Computed values

formula	space group	case	theory	remark	result	measured
In3B2As2Sb3	Cm	-	r2SCAN meta-GGA	-	E_f 0.13 eV/atom	-
Cd3SbCl3	Pm	-	r2SCAN meta-GGA	-	avg. 1NN shell distance (Cl site) 2.661 angstrom	-
CuAsSe	P21/m	-	HSE06 hybrid DFT	doubtful: it includes the strain energy of another functional's geometry	E_f 0.07 eV/atom	-
FeCr2Te4	#12	-	DFT (PBEsol)	-	E_f -0.09 eV/atom	-
ZnSnO2	#59	-	HSE06@PBE	doubtful: the k-points may have missed a band edge, or a crossing of bands	calculated band-gap energy 1.70 eV	-
Ru9Rh	#187	-	SevenNet-0 (machine-learned potential)	-	C44 33.54 GPa; Poisson's ratio (Hill) 0.461; longitudinal sound speed in the polycrystalline material 5.107 km/s; aggregate shear-wave velocity V_S 1.377 km/s; Debye temperature derived from elastic moduli 194.1 K	-
ordered Mo0.25W0.75Te2	#8	-	HSE06+D3(BJ)	-	calculated band-gap energy 0.00 eV	-
Y2Ir6Al3B	#187	-	r2SCAN meta-GGA	-	a-axis length 5.562 angstrom; c-axis length 7.204 angstrom; D_calc 12.24 g/cm3; average nearest-neighbor distance 2.482 angstrom	-
CaY3Al8	#160	ε_biax = -3% in the (0001) plane	DFT (PBEsol)	-	atomic volume 19.2 A^3/atom	-
YNiAu4	#216	-	r2SCAN meta-GGA	-	E_f -0.24 eV/atom	-
CoPtNi2	#123	-	PET-OMat-S (machine-learned potential)	-	E_f -0.06 eV/atom	-
ordered In0.5Al0.5As0.5Sb0.5	#11	fixed InAlPSb cell	HSE06 hybrid DFT	-	density of states N(E) averaged over approximately E_F ± 0.2 eV 0.242 states/eV per atom	-
87R-SiC	R3m	-	GFN1-xTB (tight binding)	-	calculated band-gap energy 2.26 eV	SiC (4H, P63mc): band gap 3.23 eV (300 K)
CsI3	#166	-	r2SCAN meta-GGA	-	atomic volume 75.7 A^3/atom	CsI3 (Pnma): volume 47.45 Å³/atom (diffraction)
PbTiO3	#167	-	DFT (PBEsol)	-	atomic volume 12.1 A^3/atom	PbTiO3 (P4mm): volume 12.68 Å³/atom (298 K, diffraction)
Zr2NiSbP	#194	ε_biax = +3.6% in the (0001) plane	r2SCAN meta-GGA	-	atomic volume 18.9 A^3/atom	-